Computed values

crystal, space group, case, method, remark, result, measured
S4SnTi, No. 156, "vanadium-for-Sn substitution, 1/4 substitution", PBE+D3(BJ), -, largest spin moment on one atom 0.861 μB, -
(001)-oriented tetragonal C2La surface, -, d_slab = 13.1 Å, LDA, -, work function 4.3 eV, -
(11-20)-oriented C2InV surface, No. 160, d_slab = 10.2 Å, LDA, -, electron affinity 4.2 eV, -
(001)-oriented K2SnTe3 surface, No. 64, d_slab = 4.4 Å, AM05, -, ionization energy 5.2 eV, -
thenardite (Na2O4S), No. 70, "(010) surface, d_slab = 9.8 Å", LDA, doubtful: it includes the strain energy of another functional's geometry, surface energy 0.6 J/m2, -
(0001)-oriented hexagonal diamond Sn surface, No. 194, 11.6 Å thick hydrogen-passivated film, PBE, doubtful, density of states within about 0.2 eV of the Fermi level 0.028 states/eV per atom, -
L10 AuPd, -, -, rev-vdW-DF2, -, volume 16 Å³/atom, -
MnVO4, Cmmm, -, PET-OMat-S (machine-learned potential), -, volume 10 Å³/atom, -
CrMoCN, P3m1, "(11-20) surface, 4.2 Å film", r²SCAN, doubtful: it includes the strain energy of another functional's geometry, surface energy 2.7 J/m2, -
MoSe3TeW, No. 156, "I-for-Se substitution (I_{Se}) (site 2 of 6), 1/18 substitution", LDA, "doubtful: the moment doesn't fit the electron count, so bands are partly filled on this k-mesh", net spin moment of the cell 0.542 μB; largest spin moment on one atom 0.104 μB, -
(110)-oriented zinc blende AlSb surface, -, d_slab = 11.0 Å, rVV10, -, electron affinity 4.2 eV, "electron affinity = 3.6 eV ((110) face, photoelectric threshold minus the band gap)"
(010)-oriented SiTi surface, No. 65, d_slab = 6.2 Å, PBEsol, -, surface energy 1.3 J/m2, -
(11-20)-oriented BaCO3 surface, No. 160, d_slab = 10.8 Å, r²SCAN+rVV10, -, theoretical smallest direct gap 4.625 eV, -
(11-20)-oriented AsGa3PSb surface, No. 156, d_slab = 6.1 Å, PBE, -, ionization energy 4.9 eV, -
RbNiCl3, P63/mmc, "neutral Rb vacancy, 30-atom cell", r²SCAN, -, net spin moment of the cell 11 μB; largest spin moment on one atom 1.483 μB, -
vacancy-ordered double perovskite Cl6Cs2Sn, -, -, PBE, -, bulk modulus 8 GPa, -
TlAlF4, P4/mmm, "O substituting for F (1-fold site), 12.5% O", LDA, "doubtful: the moment doesn't fit the electron count, so bands are partly filled on this k-mesh", net spin moment of the cell 0.601 μB; largest spin moment on one atom 0.406 μB, -
(11-20)-oriented AlAsBSb surface, No. 160, d_slab = 7.8 Å, r²SCAN, -, ionization energy 5.2 eV, -
wurtzite CdTe, No. 186, -, LDA, -, theoretical smallest direct gap 0.605 eV, "CdTe (P63mc): band gap = 1.47 eV (film, UV-Vis absorption)"
CeLaFe2Si2, P4mm, -, PBEsol, -, density of states within about 0.4 eV of the Fermi level 1.343 states/eV per atom, -
C3NbTaTi, No. 8, biaxially strained by +0.75% in the (10-10) plane, r²SCAN, -, density of states within about 0.4 eV of the Fermi level 0.305 states/eV per atom, -
AgSe, F-43m, "neutral Se vacancy, 32-atom cell", PBE, -, mean outward shift of the defect site's first shell of neighbours 0.638 Å; largest shift of a host atom 0.638 Å, -
GeN4Si2, No. 6, "C-for-N substitution (C_{N}) (site 3 of 8), dopant: C, 12.5%", WC, -, net spin moment of the cell 0.999 μB; largest spin moment on one atom 0.689 μB, -
As4In5Sb, No. 8, "neutral interstitial O atom (O_{i}), pure-element reservoirs, 30-atom supercell", SevenNet-l3i5 (machine-learned potential), -, defect formation energy -0.6 eV, -
HfSi2Zr, No. 11, -, PBE, -, shortest distance between two atoms 2.476 Å, -
(10-10)-oriented hexagonal GaN surface, -, d_slab = 8.4 Å, HSE06@PBE, -, theoretical smallest direct gap 2.708 eV, "bulk GaN (wurtzite, P63mc): band gap = 3.4 eV (at Γ)"
B1 ClCs, -, "neutral vacant Cl site (Va_{Cl}), supercell of 32 atoms", PBEsol, -, mean outward shift of the defect site's first shell of neighbours 0.033 Å; largest shift of a host atom 0.033 Å, -
(0001)-oriented hexagonal diamond Si surface, -, 12.7 Å thick hydrogen-passivated film, HSE06, -, theoretical band gap 1.4 eV, "bulk Si (4-layer polytype, P63/mmc): band gap = 1.2 eV (optical transmission)"
Ge2SiC, P-4m2, "neutral Ge vacancy, 32-atom cell, from the pure elements", PET-MAD-S 1.6 (machine-learned potential), -, defect formation energy 1.7 eV, -
α-BLi3N2, -, "Ge-for-B substitution (Ge_{B}), 1/4 substitution", PET-OMat-S (machine-learned potential), -, substitution energy 4.3 eV, -
Si3TiV4, No. 140, -, r²SCAN, doubtful: it includes the strain energy of another functional's geometry, energy of formation -0.6 eV/atom, -
(110)-oriented L10 FeNi surface, -, d_slab = 7.0 Å, LDA, -, density of states within about 0.2 eV of the Fermi level 1.050 states/eV per atom; spin polarisation near the Fermi level -58.09 %; largest spin moment on one atom 2.851 μB, -